DFT results

crystal & space group & system & method & remark & result & measured \\
\hline
YCd2 intermetallic & P6/mmm, #191 & (11-20)-oriented surface, 5.0 Å film & PBE & - & workfunction 3.69 eV & - \\
Zn6SSe5 & P3m1, #156 & neutral Zn_i center, 48-atom cell & LDA & doubtful & net spin magnetisation per cell 0.039 μB & - \\
CsKH2F4 & I422, #97 & - & HSE06@PBE & - & calculated bandgap energy 8.62 eV & - \\
FeB-type TiSi & - & (100)-oriented surface, 12.9 Å film & PET-MAD-S 1.6 (machine-learned potential) & - & surface energy σ 2.66 J m⁻² & - \\
RhCo intermetallic & P-6m2, #187 & (11-20)-oriented surface, 6.5 Å film & vdW-DF-cx & - & DOS near EF (about ±0.2 eV) 1.601 states/eV per atom; electron spin polarization in an energy window around EF -28.08 %; maximum local spin moment 1.926 μB & - \\
mercury telluride (HgTe) & - & (110) film, about 7 Å thick & r2SCAN & - & conduction band minimum below the vacuum level 4.20 eV & - \\
2H-Ag & - & (0001)-oriented surface, 18.8 Å film & SCC-DFTB (tight binding) & - & surface energy σ 1.07 J m⁻² & Ag (Fm-3m): mean surface energy = 1.14 J/m² \\
barium aluminum silicide (Ba3Al2Si2) & Immm, #71 & - & LDA & - & DOS near EF (about ±0.4 eV) 0.545 states/eV per atom & - \\
lithium antimonide (Li3Sb) & Immm, #71 & - & vdW-DF2 & - & cell volume per atom 18.9 Å3/atom & Li3Sb (Fm-3m): volume = 17.75 Å³/atom (diffraction) \\
PbBi & - & (110) film, about 12 Å thick ({100} on the underlying cubic axes), with In for the outermost Pb & PBE & - & workfunction 3.77 eV & - \\
HfZrTi2Se8 & Pmm2 & Nb substituting for Ti (site 1 of 2), 1 in 4 & r2SCAN & - & calculated ε(lowest unoccupied) − ε(highest occupied) 0.000 eV & - \\
B33 ZrNi & Cmcm, #63 & (010)-oriented surface, 4.9 Å film & PET-OMAD-S (machine-learned potential) & - & surface energy σ 1.39 J m⁻² & - \\
zirconium titanium nitride (ZrTi2N3) & Immm, #71 & - & PET-MAD-S 1.6 (machine-learned potential) & - & incompressibility 240 GPa & - \\
Mo2S2SeTe & Cm, #8 & sheet, 2 layers & GLLB-SC & doubtful & CBM effective mass 0.75 mₑ & - \\
manganese cobalt sulfide (MnCoS2) & R-3m, #166 & - & PBE & - & formation energy -0.27 eV/atom & - \\
A-type La2O3 & - & (0001)-oriented surface, 6.2 Å film & PBE & - & surface energy σ 0.63 J m⁻² & - \\
magnesium indium selenide (MgIn2Se4) & R-3m, #166 & sheet, 1 layer & r2SCAN & - & ionization energy 5.60 eV & - \\
Sb2S3 & Pnma, #62 & sheet, 2 layers & PBE+D3 & - & CBM effective mass 0.27 mₑ & - \\
CdZnAl4O8 & C2/m & - & MACE-MPA-0 (machine-learned potential) & - & formation energy -2.51 eV/atom & - \\
barium strontium oxide (BaSr4O5) & Immm, #71 & - & rigid-ion Morse (force field) & - & softest optical mode frequency at q = 0 (negative if unstable) 79.27 cm-1 & - \\
GeSb2STe3 & R3m, #160 & sheet, 1 layer & HSE06 & - & calculated bandgap energy 0.48 eV & - \\
Al4AsPSb2 & Pm & - & MACE-MPA-0 (machine-learned potential) & - & excess enthalpy over a mechanical mixture of R3m Al2AsSb and R3m Al2PSb 0.339 meV/atom & - \\
ZrPtS2Se2 & - & I substituting for S (next to 1 Pt and 2 Zr) in a sheet, 8.33% I & PBEsol & doubtful & ionization energy 5.52 eV & - \\
TiSiC2 & R3m & neutral Ti vacancy, 28-atom cell, from the pure elements & PBEsol & doubtful: it includes the strain energy of another functional's geometry & formation enthalpy 7.84 eV & - \\
rhodium iridium oxide (RhIrO4) & Cmmm, #65 & (100)-oriented surface, 12.8 Å film & revPBE & - & DOS near EF (about ±0.2 eV) 0.695 states/eV per atom & - \\
hafnium tin selenide (HfSn3Se8) & P2/m, #10 & S_Se center (site 3 of 4), 1 in 16 & PBE & - & DOS near EF (about ±0.4 eV) 0.140 states/eV per atom & - \\
orthorhombic MgSiN2 & - & Li_Mg center, 1 in 8 & PBE & - & substitutional energy 2.28 eV & - \\
L12 Cu3Au & Pm-3m & (111) surface, 11.0 Å film & PBE & - & workfunction 4.85 eV & - \\
scandium titanium boride (ScTiB4) & Immm, #71 & - & revPBE & - & DOS near EF (about ±0.4 eV) 0.230 states/eV per atom & - \\
Pb3GeSn2 & Imm2 & (010) surface, 13.9 Å film & PBE+D3(BJ) & doubtful & DOS near EF (about ±0.2 eV) 0.267 states/eV per atom & - \\
Sc3Al & P63/mmc & - & PBEsol & - & calculated bandgap energy 0.00 eV & - \\
InPb4Te5 & I4/mmm & (100) surface, 9.0 Å film & AM05 & doubtful: it includes the strain energy of another functional's geometry & surface energy σ 0.26 J m⁻² & - \\